Computed values

According to r²SCAN+rVV10, TaW2MoS8 in P-6m2 has a density of states within about 0.4 eV of the Fermi level of 0.167 states/eV per atom.
According to r²SCAN, GaBP2 in R3m, rhombohedral (-3% biaxial strain parallel to (0001)) has an energy relative to the unstrained cell of 24.38 meV/atom and a mean in-plane stress, positive in tension of -8.637 GPa.
At the LDA level, CrMnV2O7 in C2 shows a volume of 11.3 Å³ per atom.
At the r²SCAN level, dhcp Al in P63/mmc, hexagonal shows a volume of 15.9 Å³ per atom. Measurements on Al (Fm-3m) find a volume of 16.41 Å³/atom (diffraction).
At the r²SCAN level, the titanium platinum silicide TiPtSi in F-43m, cubic (uniaxial [001] strain of -1%) shows a calculated smallest direct gap of 2.086 eV.
According to LDA, BiGaS2Te in Imm2 (remark: doubtful: it includes the strain energy of another functional's geometry) has a formation energy of -0.30 eV per atom.
According to PBEsol, NaLiO in P63/mmc has a calculated band gap of 3.43 eV.
At the PBE level, ordered AlP0.5Sb0.5 in P3m1, trigonal shows a calculated band gap of 0.20 eV.
According to PBEsol, Ag3TaSe2Te2 in Cmm2 has a formation energy of -0.28 eV per atom.
According to PBEsol, Cs2YAsSe in P-6m2, hexagonal (uniaxial [11-20] strain of +1.6%) has a lattice constant a of 4.693 Å, a lattice constant c of 10.99 Å, a density of 3.967 g/cm³, a mean distance to the nearest neighbour of 3.109 Å, a shortest distance from As to its first shell of neighbours of 2.728 Å and a longest distance from As to its first shell of neighbours of 2.733 Å.
At the PBE+D3 level, AgNO3 in R-3c, rhombohedral (remark: doubtful: it relaxed to a cell whose proportions differ from the given one's by over 8%) shows a volume of 12.9 Å³ per atom. Experimentally, AgNO3 (Pbca) has a volume of 12.97 Å³/atom (diffraction).
According to MACE-MPA-0 (machine-learned potential), a two-dimensional (2D) nanosheet of lead selenide PbSe has a lowest optical phonon at the zone centre (negative if imaginary) of 32.39 cm⁻¹.
According to PBEsol, InAg3O2 in Pmma has a calculated band gap of 0.00 eV.
At the LAK level, the lead tin titanium oxide Pb2SnTiO6 in P4mm, tetragonal shows an electron effective mass of 0.54 electron masses.
At the PBE+D3(BJ) level, Ga4TeSe2S in R3m, rhombohedral (-2.4% biaxial strain parallel to (0001)) shows a volume of 24.2 Å³ per atom.
At the PBE level, Ge3Si5 in Cm (+1% uniaxial strain along [100]) shows an electron effective mass of 0.27 electron masses.
At the PBE level, low quartz (SiO2) (-1% biaxial strain parallel to (0001)) shows a volume of 12.8 Å³ per atom. Measurements on unstrained SiO2 (P3221) find a volume of 12.56 Å³/atom (diffraction).
At the PBE level, TiMo3 in R-3m shows a volume of 15.9 Å³ per atom.
At the GFN1-xTB (tight binding) level, ordered Ga0.75In0.25P in R3m, rhombohedral shows a volume of 23.1 Å³ per atom.
At the PBE level, the hafnium zirconium niobium nitride HfZrNbN3 in Imm2, orthorhombic (+0.75% biaxial strain parallel to (100)) shows a volume of 11.7 Å³ per atom.
At the PBE level, V2W3N5 in P-6m2 shows a calculated band gap of 0.00 eV.
At the PBEsol level, SrMnSbF in P4/nmm, tetragonal (+0.75% biaxial strain parallel to (001)) shows a calculated smallest direct gap of 0.560 eV.
At the PBE level, LaCeBr6 in P-6 (-1.5% uniaxial strain along [0001]) shows a mean transverse strain of 0.932 %.
At the PBE level, the lanthanum palladium germanide LaPd2Ge2 in I4/mmm, tetragonal (at p = 2 GPa) (remark: without LO-TO splitting) shows a highest zone-center phonon of 225 cm⁻¹.